Crystal & Symmetry & Theory & Remark & ΔE_f [eV/atom] & experiment \\
\hline
InPb & No. 221 & PET-OMat-S (machine-learned potential) & - & 0.00 & InPb (alloy, Fm-3m): formation enthalpy = 2.594 kJ/mol (315 K, liquid tin solution calorimetry) \\
Mg2ZrTiO6 & No. 107 & r2SCAN & - & -3.00 & - \\
Sr2HfSnO6 & No. 123 & PBEsol & - & -2.90 & - \\
SrZnAsI & Pmm2 & PBE+D3(BJ) & - & -0.73 & - \\
YNbO4 & No. 115 & PBE & - & -2.95 & - \\
NiCoB2 & No. 119 & LDA & - & -0.44 & - \\
STiO4 & No. 65 & PBEsol & - & -1.65 & - \\
Ru5Ir3Ag2 & No. 65 & r2SCAN & doubtful: it includes the strain energy of another functional's geometry & 0.40 & - \\